When the (10-10) surface of Cd3In (space group R-3m) (4.8 Å film) is calculated with DFT (PBE), the work function Φ is 3.86 eV.

When a (110) film of TaNb3 (about 12 Å thick) is calculated with DFT (PBE), the work function Φ is 4.59 eV.

We ran DFT (PBEsol) on a (100) film of MoO2 (about 9 Å thick, with S for the outermost O) and found that its work function Φ is 5.35 eV.

When Sb-site Cd (site 1 of 2) in a sheet of GeSb₂Te₄ (1/8 substitution) is calculated with HSE03 (remark: doubtful), the work function Φ is 5.38 eV.

When the (100) face of Co₂Pd (space group Immm) (6.5 Å thick film) is calculated with DFT (PBEsol), the work function Φ is 4.49 eV.

When the (110) face of O₄TaW (space group I4₁md) (7.4 Å thick film) is calculated with DFT (PBEsol), the work function Φ is 4.86 eV.

We ran DFT (PBEsol) on the (100) surface of DyMn2Si2 (space group I4/mmm) (3.9 Å film) and found that its work function Φ is 4.23 eV.

When the (001) face of FeNi (space group C2/m) (17.0 Å thick film) is calculated with r2SCAN meta-GGA, the work function Φ is 4.14 eV.

Experimentally, the (111) surface of Pd (Fm-3m) has a work function of 5.55 eV ((111) face). When the (111) face of fcc Pd (20.1 Å thick film) is calculated with DFT (PBEsol), the work function Φ is 5.41 eV.

When the (010) face of β-Ag₂Te (8.8 Å thick film) is calculated with DFT (PBEsol) (remark: doubtful), the work function Φ is 4.70 eV.

We ran revPBE on a thin film exposing the (0001) face of Al (~12 Å thick, outermost Al replaced by In) and found that its work function Φ is 3.50 eV.

Experimentally, TaS2 (P63/mmc) has a work function of 5.6 eV. When a sheet of TaS2 (space group R-3m) (2 layers) is calculated with MS2, the work function Φ is 5.20 eV.